Simulation summary

When PuSi (Pnma) is measured, the saturation moment per atom is 0.165 μB (saturation magnetisation).
Q: What does DFT (LDA) give for PuSi (Pm-3m)?
A: The net magnetization is 2.60 μB/atom.

Task: estimate the r2SCAN+rVV10 result for CoAu2AgIn2 (R3m) (on the lattice of PdAu2AgIn2).
Answer: net magnetization 0.32 μB/atom